Calculated properties

[HSE06] HgZn2Be7Te10 [P-4m2]: calculated band gap E_g = 1.85 eV
[r²SCAN] Fe6 La1 Pt2 Sb24 Tl1 [R-3]: formation energy from the elements = -0.17 eV per atom
[r2SCAN+U+rVV10] VOF3 [P-421m]: volume per atom = 12.3 Å3/atom; vs observed: VOF3 (P21/c): volume = 13.02 Å³/atom (183 K, diffraction)
[r²SCAN] Ni3 Sb4 Th3 [I-43d]: low-frequency dielectric constant = 32.5
[r2SCAN's bands fitted to HSE06's (with spin-orbit coupling)] ordered Mg0.25Cd0.75Sb2 [C222], temperature: 300, bands: hse06, doping: 19: E_g used (HSE06+SOC, < 0 for band overlap) = 0.62 eV
[HSEsol] B8 magnesium telluride: volume per atom = 25.6 Å3/atom; vs observed: MgTe (P63mc): volume = 33.00 Å³/atom (diffraction)
[r²SCAN] fergusonite yttrium niobate [C2/c]: volume per atom = 12.3 Å3/atom; vs observed: volume = 12.22 Å³/atom (diffraction)
[G₀W₀@r2SCAN, with spin-orbit coupling where it matters, averaged at 300 K, over all directions] thallium indium diselenide [R3m], start: r²SCAN, carriers: electrons: average electron effective mass (G0W0) = 0.27 m_0